Computed values

Task: estimate the DFT-PBEsol result for SrV2O6 (C2/c).
Answer: atomic volume 17.7 Å³/atom
As measured, SrV2O6 (Pnma) has a volume of 12.49 Å³/atom (diffraction).

Q: What does DFT-r2SCAN give for MgPd7Sb2As2 (C2/m)?
A: The atomic volume is 19.0 Å³/atom.

Task: estimate the MACE-MPA-0 (machine-learned potential) result for TiMoAl4 (Imma).
Answer: atomic volume 15.4 Å³/atom

Q: What does DFT-PBEsol give for Ta2CrFe (Pm-3m)?
A: The atomic volume is 14.0 Å³/atom.

Q: What does PET-OMat-S (machine-learned potential) give for Ta2Cu3Ga (P2/m)?
A: The atomic volume is 14.7 Å³/atom.

Task: estimate the DFT-PBEsol result for Hg3BiI3 (Pm).
Answer: atomic volume 38.8 Å³/atom

Q: What does DFT-PBEsol give for Lu4SnGeTe2 (I-4)?
A: The atomic volume is 36.3 Å³/atom.

Q: What does DFT-PBEsol give for HfTiNb2Co2Si4 (Cm)?
A: The atomic volume is 14.1 Å³/atom.

Q: What does PET-OMat-S (machine-learned potential) give for CoNiSi (Pnma)?
A: The atomic volume is 10.8 Å³/atom.

Task: estimate the DFT-r2SCAN result for MnFe2Ga (Immm).
Answer: atomic volume 12.8 Å³/atom

Q: What does DFT-HSE06 give for KLaYMnO5 (Imm2)?
A: The atomic volume is 14.3 Å³/atom.

Q: What does DFT-PBEsol give for Sr5N2S2 (C2/m)?
A: The atomic volume is 24.4 Å³/atom.

Q: What does DFT-PBEsol give for Bi3SbO2S4 (Cm)?
A: The atomic volume is 21.7 Å³/atom.

Task: estimate the PET-MAD-S 1.6 (machine-learned potential) result for K3AgF4 (P63/mmc).
Answer: atomic volume 17.6 Å³/atom

Q: What does PET-OMat-S (machine-learned potential) give for La2Cu5PdAl (Cm)?
A: The atomic volume is 18.0 Å³/atom.

Q: What does DFT-PBEsol give for Co2Pt2Ni3 (R-3m)?
A: The atomic volume is 12.1 Å³/atom.

Q: What does DFT-PBEsol give for PtNiSi (P4/nmm)?
A: The atomic volume is 12.5 Å³/atom.

Task: estimate the DFT-HSE06 result for LaYCu2Hf4N8 (Amm2).
Answer: atomic volume 12.3 Å³/atom

Q: What does DFT-PBEsol give for Ir4Rh6NiPt3 (P1)?
A: The atomic volume is 13.8 Å³/atom.

Q: What does DFT-r2SCAN give for CrMoRu6Al4 (Amm2)?
A: The atomic volume is 13.5 Å³/atom.

Task: estimate the rVV10 result for TiSn2S4Te2 (Cm).
Answer: atomic volume 26.4 Å³/atom

Q: What does DFT-r2SCAN give for Hf3ZrNb2V2N8 (P1)?
A: The atomic volume is 10.9 Å³/atom.

Task: estimate the PET-OMat-S (machine-learned potential) result for MoO3 (P4/nmm).
Answer: atomic volume 14.6 Å³/atom
In the lab, MoO3 (Pnma) shows a volume of 12.69 Å³/atom (diffraction).

Q: What does DFT-PBEsol give for Au2SeCl2 (P-1)?
A: The atomic volume is 23.6 Å³/atom.

Q: What does DFT-r2SCAN give for KInS (Cmcm)?
A: The atomic volume is 30.0 Å³/atom.

Task: estimate the DFT-PBEsol result for Co4Ga3Ge (P4/mmm).
Answer: atomic volume 11.6 Å³/atom

Task: estimate the DFT-PBEsol result for YScAs (P4/nmm).
Answer: atomic volume 21.5 Å³/atom

Task: estimate the DFT-PBEsol result for TiNi2Pd (P4/mmm).
Answer: atomic volume 12.4 Å³/atom

Q: What does DFT-r2SCAN give for KLaZrSnO6 (I-4)?
A: The atomic volume is 13.6 Å³/atom.

Task: estimate the DFT-HSE06 result for chalcopyrite CdSnSb2.
Answer: atomic volume 34.7 Å³/atom

Q: What does HISS+SOC give for In6Al2PtO8 (Fm-3m)?
A: The atomic volume is 14.2 Å³/atom.

Task: estimate the DFT-HSE06 result for LaYO3 (R-3).
Answer: atomic volume 15.9 Å³/atom